PET-OMat-S (machine-learned potential) gives SnSr2Ba2S5 (P1) (P1 order with 56% unlike pairs) a V/N of 30 Å^3/atom. DFT (PBEsol) gives Ag3Sr (R-3m) a V/N of 24 Å^3/atom. HSE06+D3 gives ordered Al0.25Ga0.75SI (Cm) a V/N of 30 Å^3/atom. DFT (PBEsol) gives CaIrO3 (calcium iridate) (P6322) (at 2 GPa) a V/N of 13 Å^3/atom. When CaIrO3 (Cmcm) at ambient pressure is measured, the volume is 11.31 Å³/atom (293 K, diffraction). BEEF-vdW predicts that AlNi4Y2Si3 (P-4m2) (-0.8% biaxial strain in the (001) plane) has a V/N of 15 Å^3/atom. DFT (r2SCAN) gives Ta3B2 (P4/mbm) (-3% biaxial strain in the (110) plane) a V/N of 12 Å^3/atom. DFT (r2SCAN) gives Ba2P2O7 (barium pyrophosphate) (C2/m) a V/N of 17 Å^3/atom. When Ba2P2O7 (Pnma) is measured, the volume is 16.33 Å³/atom (298 K, diffraction). SevenNet-0 (machine-learned potential) predicts that PbAuF5 (P-1) (remark: doubtful: it relaxed to a cell whose proportions differ from the given one's by over 8%) has a V/N of 23 Å^3/atom. rVV10 predicts that C4H20B4Cl2N2O6 (P-1) (at 3 GPa) has a V/N of 8 Å^3/atom. MACE-MPA-0 (machine-learned potential) gives WPS5 (C2/c) a V/N of 22 Å^3/atom. rVV10 gives hexagonal ditungsten trinitride a V/N of 12 Å^3/atom. MS0 gives NbTi3N (Pm-3m) a V/N of 15 Å^3/atom. DFT (PBEsol) predicts that perovskite-type Mn4C (Pm-3m) (remark: doubtful) has a V/N of 10 Å^3/atom. MACE-MPA-0 (machine-learned potential) predicts that NiO (nickel oxide) (I4/mmm) (remark: not the ground state) has a V/N of 10 Å^3/atom. In experiments on NiO (Fm-3m), the volume is 9.08 Å³/atom (diffraction). MACE-MPA-0 (machine-learned potential) predicts that argyrodite Li6PO5Br has a V/N of 11 Å^3/atom. DFT (r2SCAN) predicts that Cu3Mo4 (Fmmm) (+3.6% uniaxial strain along [001]) has a V/N of 14 Å^3/atom. MACE-MPA-0 (machine-learned potential) gives ErZnSn (P63/mmc) a V/N of 22 Å^3/atom. DFT (PBEsol) predicts that CoFeNb2Zr2 (P4212) has a V/N of 16 Å^3/atom. MACE-MPA-0 (machine-learned potential) gives Ag2ScCaGe2 (P-3m1) a V/N of 21 Å^3/atom. DFT (r2SCAN) predicts that RuAg2Co2 (I4mm) (remark: doubtful: it relaxed to a cell whose proportions differ from the given one's by over 8%) has a V/N of 14 Å^3/atom. DFT (PBEsol) gives YbRbSe2 (P63/mmc) a V/N of 29 Å^3/atom. rVV10 predicts that C6H4BrAsO2 (P1) (at 2 GPa) has a V/N of 12 Å^3/atom. hybrid DFT (HSE06) gives SrO (strontium oxide) (P63/mmc) a V/N of 17 Å^3/atom. In the lab, SrO (Fm-3m) shows a volume of 17.01 Å³/atom (diffraction). DFT (LDA) gives dhcp Pd (P63/mmc) a V/N of 14 Å^3/atom. Measurements on Pd (Fm-3m) find a volume of 14.75 Å³/atom (diffraction).